Simulation summary

crystal; space group; theory; volume [Å3/atom]; expt.
Ni8Ir18Sn; Immm; r²SCAN; 13; -
PbAl2O4; Pna21; r²SCAN; 15; PbAl2O4 (P1): volume 14.14 Å³/atom (diffraction)
Ir4Cu; P-3m1; r²SCAN; 14; -
Mg16TcAs7N24; Pm; r2SCANh; 12; -